formula	symmetry	case	lab value	theory	bulk elastic modulus [GPa]
Li2ZrWO6	R3	-	-	r²SCAN	120
PbZn2SiN4	Pmn21	-	-	r²SCAN	165
carbon (C)	Fd-3m	-	bulk modulus 443 GPa (diamond)	r²SCAN	451
PaRu₂	Cmmm	-	-	r²SCAN	193
InO₆RhSr₃	R-3c	-	-	r2SCAN+rVV10	125
double perovskite MgO₆Sr₂U	-	-	-	r²SCAN	120
Fe₃Li₄Mn₃O₁₆Sb₂	P1	-	-	r2SCAN+U	145
N₈NbTi₇	Fm-3m	-	-	r2SCAN+rVV10	306
O₁₆SiSn₇	Immm	-	-	r²SCAN	213
Co₃Pt₇	C2/m	-	-	r²SCAN	241
MoO₄Sc	Pbcn	-	-	r2SCAN+U	184
NbO₅Sb	C2/c	-	-	r2SCAN+rVV10	212
C₇Nb₁₀	C2/m	-	-	r²SCAN	237
Na₄Sn	I4/m	-	-	r²SCAN	16
LuYO3	P63/mmc	-	-	r²SCAN	152
Al₂Cr₃Mn	P4mm	-	-	r²SCAN	94
CoFe₄Ge	P4/mmm	-	-	r²SCAN	161
Ge₂InY₂	P4/mbm	-	-	r²SCAN	74
Mn₃Pd₇	C2/m	-	-	r²SCAN	157
CrFO₄Y	P2₁/c	-	-	r2SCAN+U	91
BNOSr	P2₁/c	-	-	r²SCAN	85
NaCl-type promethium nitride	-	-	-	r²SCAN	153
AgCdTe₃Tl	Cm	-	-	r2SCAN+rVV10	41
CuInMnSe₃	Cm	-	-	r2SCAN+rVV10	61
Cd₄SeTe₃	I-42m	-	-	r2SCAN+rVV10	45
calcium selenite (CaSeO₃)	Pnma	-	-	r²SCAN	68
Ge₂SeTe	R-3m	-	Ge2SeTe (alloy, R3m): bulk modulus 43 GPa (synchrotron powder XRD in a diamond anvil cell)	r2SCAN+rVV10	59
BaF₆Ni₂	P-31m	-	-	r2SCAN+U	72
AlGeLiTe₄	I-4	-	-	r2SCAN+rVV10	26
Al₈Mn₄Sm	I4/mmm	-	-	r²SCAN	94
Cd4BeS5	I-4	-	-	r²SCAN	66
Cu2MgO4	I41/amd	no spin	-	r2SCAN+U	84